BLYP gives Sr2Co2O5 [Ima2, orthorhombic] an enthalpy of formation of -1.9 eV atom⁻¹. B3LYP predicts that normal spinel MgAl2O4 has a volume per atom of 10 Å3/atom. When MgAl2O4 (Fd-3m) is measured, the volume is 9.87 Å³/atom (diffraction).